DFT results

| Formula | Symmetry | System | Functional | Remark | Result | lab value |
|---|---|---|---|---|---|---|
| MnP-type palladium monogermanide | Pnma, orthorhombic | - | r2SCAN | - | average volume per atom 16.1 Å^3/atom | volume = 15.75 Å³/atom (diffraction) |
| FeCoPtAu5 | Pmm2 | - | PBEsol | - | bulk modulus B_0 188 GPa | - |
| B2 AuTi | Pm-3m, cubic | at 5 gigapascals | PBEsol+DMFT | - | largest lasting magnetic moment of any d shell in the paramagnetic regime 0.572 μB; maximum instantaneous local moment of a d shell 1.739 μB; quasi-particle mass in units of the bare band mass 1.490 | - |
| Cu3NbO4 | I-42m | - | r2SCAN | - | formation enthalpy -1.35 eV atom⁻¹ | - |
| Mo2Se2Te4V | P3m1, trigonal | ε_biax = +1% in the (0001) plane | r2SCAN+rVV10 | - | unit cell dimension a 3.517 Å; c-axis lattice parameter 21.13 Å; crystal density 6.686 g/cc; average nearest-neighbour interatomic distance 2.662 Å; shortest bond length from Mo to its first coordination sphere 2.718 Å; maximum first-shell Mo–neighbour separation r_max 2.720 Å | - |
| AuCaMgSi2 | I-4m2, tetragonal | - | r2SCAN | - | density of states within about 0.2 eV of the Fermi energy 0.197 states/eV per atom; G_VRH 51.15 GPa; Hill Young's modulus E_H 126.6 GPa; elastic modulus C11 141.2 GPa; elastic modulus C12 40.78 GPa; elastic modulus C13 47.71 GPa | - |
| MoSi4TiZr2 | Pm, monoclinic | - | MACE-MPA-0 (machine-learned potential) | - | G_VRH 91.36 GPa; Hill Young's modulus E_H 229.0 GPa; Voigt-Reuss-Hill Poisson ratio ν_VRH 0.253; longitudinal sound velocity v_l (polycrystalline) 6.985 km s⁻¹; transverse wave speed c_T in a polycrystalline solid 4.014 km s⁻¹; Debye temperature derived from elastic moduli 526.1 K | - |
| Mg2Ti5 | C2/m, monoclinic | +1.5% uniaxial deformation along [010] | r2SCAN | - | computed energy band gap 0.00 eV | - |
| Sr3MnN3 | P63/m | +1% biaxial strain in the (0001) plane | MS-PBEl | - | net magnetization 0.17 μB/atom | - |
| RbNaTa2O6 | Amm2 | - | HSE06@PBE | - | computed energy band gap 3.93 eV | - |
| FO3Pb2Sc | P4/nmm, tetragonal | - | HSE06 | - | formation enthalpy -2.24 eV atom⁻¹ | - |
| Hf2O7V2 | C2/m, monoclinic | - | MS0 | - | net magnetization 0.36 μB/atom | - |
| C3CrN3Nb5 | P3m1, trigonal | - | PET-OMat-S (machine-learned potential) | - | average volume per atom 10.9 Å^3/atom | - |
| Se | Cmcm | - | r2SCAN+rVV10 | - | lowest photon energy hν with α ≥ 10 μm⁻¹ 1.429 eV; reflectivity at 589 nm 41.64 %; optical constant n at 589 nm 4.157; absorption index k at 589 nm 1.377; optical constant n at 193 nm 2.027; absorption index k at 193 nm 0.636 | Se (amorphous): refractive index = 2.5 |
| CdMgS2 | Cmc21, orthorhombic | - | HSE06 | - | average volume per atom 22.4 Å^3/atom | - |
| Bi2GaIn | P-4m2, tetragonal | - | LDA | - | density of states within about 0.2 eV of the Fermi energy 0.101 states/eV per atom; G_VRH 19.02 GPa; Hill Young's modulus E_H 49.69 GPa; elastic modulus C11 70.31 GPa; elastic modulus C12 23.40 GPa; elastic modulus C13 33.99 GPa | - |
| AsBa2BiO6 | R-3, rhombohedral | in the unit cell of Ba2BiSbO6 | rMS-RPBEl | doubtful | hole conductivity effective mass (directional harmonic mean) 0.863 m₀ | - |
| BeS3SeZn3 | Cm, monoclinic | - | PET-OMAD-S+D3(BJ) (machine-learned potential) | - | average volume per atom 18.1 Å^3/atom | - |
| Ge4Ni4Pt3 | P3m1, trigonal | +1.6% uniaxial deformation along [0001] | MACE-MPA-0 (machine-learned potential) | - | elastic strain energy 0.852 meV atom⁻¹; σ (uniaxial, tension positive) 1.172 GPa | - |
| anti-CdCl2-type caesium oxide | - | ε_biax = +3% in the (0001) plane | r2SCAN+D3(BJ) | doubtful: it relaxed to a cell whose proportions differ from the given one's by over 8% | lowest ω_opt(Γ) (< 0 if imaginary) 56.22 1/cm | - |
| CaSiCl6 | Fm-3m | - | r2SCAN | - | formation enthalpy -1.59 eV atom⁻¹ | - |
| Ag4Au5Cu | P2/m, monoclinic | - | HSEsol | - | computed energy band gap 0.00 eV | - |
| GaBiSe | R-3m | - | SevenNet-0 (machine-learned potential) | doubtful: it includes the strain energy of another functional's geometry | formation enthalpy -0.30 eV atom⁻¹ | - |
| CoFeMnNi5 | P4/mmm, tetragonal | - | r2SCAN | - | net magnetization 1.45 μB/atom | - |
| CaSnCl4 | C2/m | +3.6% biaxial strain in the (100) plane | HSE06+BSE | - | n_BSE(589 nm) 2.204 | - |
| Ag3BiSe4 | I-42m, tetragonal | ε_biax = -2.4% in the (001) plane | r2SCAN | - | strain perpendicular to the (001) plane 3.933 % | - |
| GaPb3Pd2 | Fmm2, orthorhombic | - | PBEsol | - | bulk modulus B_0 82 GPa | - |
| Ca2IP | P3m1, trigonal | - | PBEsol | - | lowest ω_opt(Γ) (< 0 if imaginary) 61.05 1/cm; average ε_∞ 5.385; isotropically averaged refractive index n(λ → ∞) 2.321; birefringence Δn (n_e − n_o) -0.122 | - |
| AsPdYb | P-62m, hexagonal | - | LAK | 4f levels left out | computed energy band gap 0.00 eV | - |
| AuCNO | Cmcm, orthorhombic | at 8 gigapascals | rVV10 | - | computed minimum direct energy gap 1.043 eV | - |
| BeP2 (beryllium diphosphide) | P21/c, monoclinic | at 5 gigapascals | MS2 | - | computed energy band gap 1.39 eV | - |
| Al8Ni3Rh3Ru2 | P4/mmm, tetragonal | ε_biax = +0.5% in the (001) plane | HSE06 | - | density of states within about 0.4 eV of the Fermi energy 0.241 states/eV per atom; elastic strain energy 0.740 meV atom⁻¹; mean in-plane stress σ_∥ (positive = tensile) 1.822 GPa | - |